Calculated properties

Q: What does GGA-PBE give for Co8GeSi7 in R3?
A: The ΔEf is -0.55 eV per atom.

Task: estimate the DFT-LDA result for a nanosheet of 1T-VTe2 in P-3m1 (1 ML).
Answer: work function 4.73 eV
When VTe2 (P-3m1) is measured, the work function is 4.7 eV (film, 1 layer, (001) face, 300 K, synchrotron photoemission).